TPSS predicts that TaV3Nb2N6 (space group P-6) has a density of states N(E) averaged over approximately E_F ± 0.4 eV of 0.264 states/eV per atom and a formation energy referenced to the P-62m phases of Ta2NbN3 and V2NbN3 of -6.789 meV per atom.

HSE predicts that the neutral P_Ga defect in Al2GaP3 (space group P3m1) (24-atom host supercell) (remark: doubtful: the run may have ended in a false, metastable or unconverged electronic or spin state) has a net magnetic moment of the simulation cell (spin only) of 0.039 Bohr magnetons and a highest spin magnetic moment among all atomic sites of 0.001 Bohr magnetons.

rev-vdW-DF2 gives Mo4S3Se3Te2 (space group Pm) a ΔH_f of -0.69 eV per atom.

GGA-PBE gives the (100) AsGa5Sb4 surface (space group Imm2) (6.5 Å slab) an ionisation energy of 4.70 eV.

r²SCAN gives MgO4Zn3 (space group Cmc2_1) an a of 6.491 Å, a lattice parameter b of 11.24 Å, a lattice constant c of 5.199 Å, a crystal density of 4.982 g/cm^3, a mean distance to the closest neighbouring atom of 1.967 Å and an average nearest-neighbor distance around Zn (CN = 4) of 1.979 Å.

SevenNet-0 (machine-learned potential) predicts that Hf2LaNaO6 (space group Imm2) has a ΔH_f of -3.32 eV per atom.

r²SCAN predicts that the (100) AsIn5P4 surface (space group I-4m2) (6.4 Å slab) has an EA of 4.47 eV.

GGA-PBEsol gives the neutral v_Cr defect in CrO3V (space group R3c) (40-atom host supercell) a density of states N(E) averaged over approximately E_F ± 0.4 eV of 0.404 states/eV per atom, a spin polarization near E_F of -86.57 %, a net magnetic moment of the simulation cell (spin only) of 8 Bohr magnetons and a highest spin magnetic moment among all atomic sites of 2.112 Bohr magnetons.

PBE+D3 predicts that Al5As5GaP (space group Pm) (remark: doubtful: it includes the strain energy of another functional's geometry) has a ΔH_f of -0.48 eV per atom.

r²SCAN gives O3-sodium chromite (space group R-3m) (remark: not the ground state) an a of 2.992 Å and a lattice constant c of 15.78 Å. When NaCrO2 (R-3m) is measured, a = 2.968, c = 15.94 Å (α-NaFeO2 type).

optB86b-vdW predicts that the (110) N2TiZr surface (space group P4/mmm) (11.0 Å slab) has a density of states N(E) averaged over approximately E_F ± 0.2 eV of 0.455 states/eV per atom.

GGA-PBEsol predicts that a freestanding sheet of S4Sc6Se3Te2 has a computed bandgap energy of 1.14 eV.

GGA-PBE predicts that As2BaGa2 (space group P2_1/c) has an a of 7.626 Å, a lattice parameter b of 10.12 Å, a lattice constant c of 7.719 Å, a crystal density of 5.274 g/cm^3, a mean distance to the closest neighbouring atom of 2.701 Å and a conventional-cell β of 115.6 degrees. Measurements on As2BaGa2 (P21/c) find a = 7.495 Å (single crystal, single-crystal X-ray diffraction, on the paper's own axes). Measurements on As2BaGa2 (phase not stated) find a density of 5.53 g/cm³ (200 K, calculated from X-ray cell).

DFT-LDA predicts that the Cd_Ga defect in GaInO6Sc2 (space group R3) (substitution level 1/4) has a net magnetic moment of the simulation cell (spin only) of 1 Bohr magnetons and a highest spin magnetic moment among all atomic sites of 0.123 Bohr magnetons.

MACE-MPA-0 (machine-learned potential) predicts that the (10-10) BaNaP surface (space group P-62m) (20.4 Å slab) has a specific surface energy of 0.57 J/m^2.

GGA-PBEsol gives P substituting for O (next to 3 Cd and 1 Zn) in CdZn2O3 (space group P63mc) (1 in 18) a net magnetic moment of the simulation cell (spin only) of 1 Bohr magnetons and a highest spin magnetic moment among all atomic sites of 0.277 Bohr magnetons.

rSCAN gives a sheet of AlCl3 (space group C2/m) (2 layers) an ionisation energy of 8.24 eV.

PET-OMat-S (machine-learned potential) gives the (110) N2ScY surface (space group P4/mmm) (11.8 Å slab) a specific surface energy of 0.94 J/m^2.

GGA-PBE gives the (10-10) surface of WN (space group P63mc) (5.0 Å film) an E_vac − E_F of 5.07 eV. Measurements on WN (phase not stated) find a work function of 5 eV.

revPBE gives Hf3ZrO8 (space group P1) (remark: doubtful: it includes the strain energy of another functional's geometry) a formation energy referenced to the P21/c phases of HfO2 and ZrO2 of 0.409 meV per atom.

PW91 gives NiPd2PtSi4 (space group Pm) a density of states N(E) averaged over approximately E_F ± 0.4 eV of 0.265 states/eV per atom.

PBE+D3(BJ) predicts that the (100) Au3In surface (space group Pmmn) (4.7 Å slab) has an E_vac − E_F of 4.53 eV.

GGA-PBEsol predicts that the (11-20) CHf2N3Zr2 surface (space group P-3m1) (4.7 Å slab) has a density of states N(E) averaged over approximately E_F ± 0.2 eV of 0.721 states/eV per atom.

GGA-PBE gives ScZnAlO4 (space group R3m) (remark: doubtful) a hole conductivity effective mass (directional harmonic mean) of 1.971 m0.

PET-OMat-S (machine-learned potential) predicts that the (100) MnO4V surface (space group Cmmm) (9.4 Å slab) has a specific surface energy of 0.78 J/m^2.

GGA-PBE predicts that GeSi5W3 (space group Cm) (remark: doubtful: it includes the strain energy of another functional's geometry) has a ΔH_f of -0.23 eV per atom.

GGA-PBE predicts that I2PPd16Sb (space group I-4) has an atomic volume of 17.2 A^3/atom.

GGA-PBEsol predicts that the (010) FeLa2O2S2 surface (space group C2/m) (5.8 Å slab) has a magnetic moment of 0.48 μ_B/atom.

PBE+D3 predicts that SSeTe2Zn4 (space group Amm2) (remark: doubtful: it includes the strain energy of another functional's geometry) has a ΔH_f of -0.56 eV per atom.

GGA-PBE predicts that AlGaIn2Te4 (space group I222) has an atomic volume of 31.3 A^3/atom.

r2SCAN+D3(BJ) predicts that a freestanding sheet of S3TeW2 (space group Pmn2_1) (2 layers thick) (remark: doubtful) has an EA of 5.24 eV.

DFT-LDA predicts that BiGe2SbSeTe4 (space group Cm) has a ΔH_f of -0.07 eV per atom.